{"compound": "Hf5GaN4", "space_group": "I4/m", "system": "at 6 GPa", "method": "r²SCAN", "atomic volume [Å^3/atom]": 13}
{"compound": "MgInAlTe4", "space_group": "I-4", "method": "TASK", "CBM effective mass [m0]": 0.46}
{"compound": "InAlBSb3", "space_group": "Pmn2_1", "method": "r²SCAN", "remark": "doubtful", "average κL at 300 K [W/(m K)]": 12.60, "isotopically pure lattice thermal conductivity κ_pure at 300 K, averaged over x, y and z [W/(m K)]": 12.77}
{"compound": "intermetallic Ta2Nb3Mn", "space_group": "R-3m", "method": "MACE-MPA-0 (machine-learned potential)", "atomic volume [Å^3/atom]": 17}
{"compound": "L12 MnNi3", "system": "+1.6% biaxial strain in the (001) plane", "method": "HSE06", "computed band gap Eg [eV]": 0.0, "measured": "unstrained MnNi3 (ordered fcc, Pm-3m): band gap 0 eV (metallic, no gap)"}
{"compound": "cassiterite (SnO2)", "system": "+1.6% uniaxial strain along [110], other dimensions held", "method": "HISS", "remark": "without LO-TO splitting", "highest optical phonon frequency at Γ [cm-1]": 797, "measured": "unstrained SnO2 (rutile, P42/mnm): highest zone-centre phonon 779.5 cm⁻¹ (powder, 80 K, Raman spectroscopy)"}
{"compound": "intermetallic LaTi2Ir2", "space_group": "I4/mmm", "method": "GGA-PBEsol", "remark": "without LO-TO splitting", "highest optical phonon frequency at Γ [cm-1]": 286}
{"compound": "TiPt6Pd", "space_group": "P4/mmm", "system": "+2% biaxial strain in the (001) plane", "method": "MACE-MPA-0 (machine-learned potential)", "E_strained − E_unstrained [meV/atom]": 7.687, "⟨σ∥⟩ (tension positive) [GPa]": 3.778}
{"compound": "niobium tungsten molybdenum silicide (NbW2MoSi8)", "space_group": "Cmmm", "method": "HSE06", "computed band gap Eg [eV]": 0.0}
{"compound": "barium strontium sulfide (Ba2SrS3)", "space_group": "P-3m1", "method": "r²SCAN", "computed band gap Eg [eV]": 2.6}
{"compound": "tin mercury selenide (SnHgSe2)", "space_group": "Pmmn", "method": "optPBE-vdW", "D(E) averaged from about 0.2 eV below to about 0.2 eV above EF [states/eV per atom]": 0.064}
{"compound": "Cd2HgSTe2", "space_group": "Cm", "method": "r²SCAN", "hole effective mass (harmonic mean over directions) [m0]": 0.141}